Formula  Symmetry  Method  Volume [Å³ per atom]  experimental value
trigonal Li2InGaO4  P-3m1, no. 164  PBE+D3  12.4  -
cubic ordered PbTe0.25S0.75  Pm-3m, no. 221  SevenNet-l3i5 (machine-learned potential)  29.2  -
orthorhombic Te2MoO9  Cmmm, no. 65  PET-OMAD-S (machine-learned potential)  14.5  -
tetragonal ordered AlP0.5Sb0.5  P-4m2, no. 115  PBEsol  24.6  -
monoclinic Tl3AsSeS2  Cm, no. 8  MACE-MPA-0 (machine-learned potential)  30.1  -
zinc blende GaAs  -  rSCAN  22.9  volume = 22.59 Å³/atom (diffraction)
fcc Au  -  PBEsol  17.3  volume = 16.96 Å³/atom (diffraction)
hexagonal close-packed Zn  -  PET-OMAD-S (machine-learned potential)  14.2  volume = 15.21 Å³/atom (diffraction)
cubic NiAg  Pm-3m, no. 221  PBEsol  13.4  -
orthorhombic W2Mo  Cmme, no. 67  EAM (force field)  15.8  -
triclinic TaNbV2O10  P1, no. 1  PET-OMAD-S (machine-learned potential)  12.9  -
monoclinic CdHgZn2Se4  Pm, no. 6  PBEsol  25.3  -